Simulation summary

Q: What does HSE03 give for rhombohedral SrCa$_{3}$MgIn$_{3}$ (space group R3m) (R3m ordering, 50% unlike pairs)?
A: The calculated band-gap energy is 0.00 eV.

Task: estimate the HSE06 result for Ta4CrW3N4 (space group I4mm) (+3% biaxial strain in the (001) plane, other dimensions held).
Answer: calculated band-gap energy 0.00 eV

Task: estimate the HSE06 result for BaSrTi2O6 (space group P4/mmm) (+1.6% biaxial strain in the (001) plane).
Answer: calculated band-gap energy 3.15 eV
When Ba0.5Sr0.5TiO3 (alloy, Pm-3m) is measured, the optical gap is 3.05 eV (film, spin-coated at 5500 rpm on Si(100), annealed 850 C, reflectance Tauc plot).

Task: estimate the GW (G₀W₀@HSE06) result for monoclinic Mg4SeSTe2 (space group C2).
Answer: calculated band-gap energy 4.01 eV

Task: estimate the HSE06 result for rock-salt columbium carbide (+1.6% biaxial strain parallel to (110), zero out-of-plane strain).
Answer: calculated band-gap energy 0.00 eV
Experiment gives unstrained NbC (Fm-3m) a band gap of 0 eV (a metal, no gap).

Task: estimate the WC result for V2Pt3Zn (space group P4/mmm) (+0.8% biaxial strain in the (110) plane).
Answer: calculated band-gap energy 0.00 eV

Q: What does PBEsol give for AgCu2BiF8 (space group I-4) (-2.4% uniaxial strain along [110])?
A: The calculated band-gap energy is 0.00 eV.

Task: estimate the HSE06 result for Sb4N6Se (space group Pnnm).
Answer: calculated band-gap energy 1.18 eV

Task: estimate the SCAN result for tetragonal hafnium(IV) silicate (space group I4$_{1}$/amd) (uniaxial strain ∥ [110]: -0.75%).
Answer: calculated band-gap energy 5.94 eV
In experiments on unstrained HfSiO4 (amorphous), the band gap is 6.0 eV.

Task: estimate the r2SCAN result for monoclinic Mg$_{2}$HgZnS$_{4}$ (space group Cm) (in the unit cell of Cd$_{2}$HgZnS$_{4}$).
Answer: calculated band-gap energy 1.59 eV

Task: estimate the WC result for tetragonal lithium aluminum diselenide (space group I$\bar{4}$2d).
Answer: calculated band-gap energy 2.95 eV
When LiAlSe2 (Pna21) is measured, the band gap is 3.6 eV (powder, optical band gap).

Task: estimate the PBEsol result for Ni2CuAl5 (space group P2) (on the lattice of Ni2AgAl5).
Answer: calculated band-gap energy 0.00 eV

Task: estimate the HSE06+D3(BJ) result for C2H14F4O5TeZr (space group P-1).
Answer: calculated band-gap energy 5.73 eV

Q: What does HSE06 give for La4Pt2Pd2As3P (space group C2) (-1% biaxial strain in the (001) plane)?
A: The calculated band-gap energy is 0.00 eV.

Task: estimate the r2SCAN result for monoclinic NiAgIr$_{3}$ (space group Cm).
Answer: calculated band-gap energy 0.00 eV

Q: What does HSE06 give for MnZnGa4O8 (space group F-43m)?
A: The calculated band-gap energy is 2.81 eV.

Task: estimate the r2SCAN result for tetragonal MnFe$_{4}$Pd$_{2}$Ni (space group P4/mmm) (uniaxial strain ∥ [100]: +1.2%).
Answer: calculated band-gap energy 0.00 eV

Q: What does LDA give for rhombohedral Sc$_{4}$AgNi$_{2}$Cd (space group R$\bar{3}$m)?
A: The calculated band-gap energy is 0.00 eV.

Q: What does HSEsol give for tetragonal Zn$_{4}$NiCuGa$_{2}$ (space group P4/mmm)?
A: The calculated band-gap energy is 0.00 eV.

Q: What does LDA give for MgTiF6 (space group Fm-3m)?
A: The calculated band-gap energy is 4.58 eV.

Task: estimate the AM05 result for Hf2AlN (space group R3m).
Answer: calculated band-gap energy 0.00 eV

Q: What does HSE06 give for chalcopyrite zinc tin diarsenide?
A: The calculated band-gap energy is 0.70 eV.
Experiment gives it a band gap of 0.67 eV.

Task: estimate the r2SCAN+D3(BJ) result for orthorhombic elemental phosphorus (space group Immm) (under 4 GPa pressure).
Answer: calculated band-gap energy 0.00 eV
Experiment gives P (orthorhombic black phosphorus (A17), Cmce) at ambient pressure a band gap of 0.35 eV.

Task: estimate the LDA result for tetragonal MoPt$_{5}$Cu$_{4}$ (space group P4/mmm) (-2% biaxial strain parallel to (001)).
Answer: calculated band-gap energy 0.00 eV